DFT results

hexagonal BaCuSn intermetallic (#187)
functional: GGA-PBEsol
volume per atom: 28.9 Å^3/atom

tetragonal ZrSnTe (zirconium tin telluride) (#129)
functional: AM05
remark: doubtful
average DOS within approximately ±0.2 eV of the Fermi level: 0.212 states/eV per atom

monoclinic ScPt2Si2 (scandium platinum silicide) (#12)
functional: GGA-PBEsol
lowest optical phonon frequency at Γ (imaginary shown as negative): 91.72 1/cm
e-ph coupling constant: 0.328
300 K electron mean free path: 9.594 nm

Pb4CdSe5 (R-3m)
functional: DFT-LDA
volume per atom: 26.0 Å^3/atom

monoclinic S3SeSr6Te2 (#5)
functional: GGA-PBEsol
average high-frequency dielectric constant: 5.473
orientationally averaged refractive index in the long-wavelength limit: 2.340

rhombohedral FH4K5 (#166)
functional: r²SCAN
m_e*: 0.56 m0

Sc2HfN3 (P-3m1)
functional: GGA-PBEsol
electrical resistivity at 300 K: 12.3 μΩ cm

In2SiGeS6 (Cm)
functional: optB86b-vdW
remark: doubtful: it includes the strain energy of another functional's geometry
E_f: -0.57 eV/atom

Ca2SnSe3 (P-3m1)
functional: DFT-LDA
hole eff. mass (directional harmonic avg.): 0.308 m0

orthorhombic Ge4MoSi4Ti2W (#21)
functional: TPSS
average DOS within approximately ±0.4 eV of the Fermi level: 0.369 states/eV per atom

triclinic AsSSi (#2), [100] axis strained by +2.4%, remaining dimensions unchanged
functional: PET-MAD-S 1.6+D3(BJ) (machine-learned potential)
strain energy: 1.494 meV per atom
applied uniaxial stress (σ > 0 for tension): 0.872 GPa

tetragonal Ga4AlN5 (gallium aluminum nitride) (#119)
functional: HSE
computed min. direct gap: 3.408 eV
experiment: Al0.2Ga0.8N (alloy, wurtzite, P63mc): band gap 3.88 eV (film, 295 K, optical transmission)